First-principles data

Compound & Space group & Case & Theory & Cell volume per atom [Å³/atom] & measured \\
\hline
Ag2MgS4Ti & I-4, #82 & - & OFR2 & 22.1 & - \\
ordered In0.25Al0.75N & R3m, #160 & - & PBEsol & 11.7 & - \\
GeSe2 & I-42d, #122 & - & PET-MAD-S 1.6+D3(BJ) (machine-learned potential) & 26.9 & - \\
HfNb2Si6 & C222, #21 & - & MS2 & 14.9 & - \\
PV & I4_1md, #109 & - & CHGNet 0.3.0 (machine-learned potential) & 13.3 & PV (P63/mmc): volume = 13.62 Å³/atom (diffraction) \\
V6AlGe & Amm2 & - & PBEsol & 13.3 & - \\
SeZn & - & +0.75% uniaxial strain parallel to [110] & LDA+U & 21.3 & unstrained SeZn (F-43m): volume = 22.76 Å³/atom (diffraction) \\
B2CoLaRu & I-4m2, #119 & - & optPBE-vdW & 14.8 & - \\
ordered In0.5Ga0.5As0.25Sb0.25P0.5 & Pm, #6 & under an applied pressure of 1 GPa & r²SCAN+SOC & 25.2 & - \\
Au2Ta & P2_1/m, #11 & - & HSE06 & 17.3 & - \\
AlAu5Hf & P4/mmm, #123 & - & r2SCAN & 18.3 & - \\
ordered ZrIn0.5Al0.5 & P4/mmm, #123 & - & HSE06 & 20.5 & - \\
NbWVO9 & P3m1 & - & r2SCAN & 13.9 & - \\
GeMgNa2Te4 & I-42m, #121 & - & PET-OMAD-S (machine-learned potential) & 28.5 & - \\
NiSi2 & Fm-3m & - & r²SCAN+rVV10 & 13.0 & volume = 13.17 Å³/atom (diffraction) \\
cubic antiperovskite Ca3GeO & Pm-3m, #221 & +0.75% uniaxial strain parallel to [001] & BEEF-vdW & 21.7 & unstrained Ca3GeO (Pm-3m): volume = 21.14 Å³/atom (diffraction) \\
ordered Ta0.5Nb0.5Pd & P4/mmm, #123 & - & PBEsol & 15.8 & - \\
HfRh2Cu & P4/mmm & - & HSE06 & 14.6 & - \\
AlGa2Ni2 & P-3m1, #164 & (0001) in-plane biaxial strain of -0.5% & r2SCAN & 13.4 & - \\
Al4N2PAs & I-42m & - & r2SCAN & 15.2 & - \\
Ta2PtPd & Cmmm & +0.5% biaxial strain in the (001) plane & r2SCAN & 16.2 & - \\
LiNbO3-type MgTiO3 & R3c & - & LDA & 9.9 & MgTiO3 (R-3): volume = 10.25 Å³/atom (diffraction) \\
Ba3S7Ti2 & I4/mmm, #139 & - & r2SCAN & 24.3 & - \\
Ga2LuSrZn2 & P-3m1, #164 & - & r2SCAN & 21.6 & - \\